Ti(NO3)4 (P21/c): calculated and measured properties

Density. Calculations give 2.37 g/cm³ with r2SCAN+rVV10 and 2.18 g/cm³ with HSE06+D3. Measurements give 2.16 g/cm³.

Volume. Calculations give 12.19 Å³/atom with r2SCAN+rVV10 and 13.28 Å³/atom with HSE06+D3. Measurements give 13.18 Å³/atom (diffraction).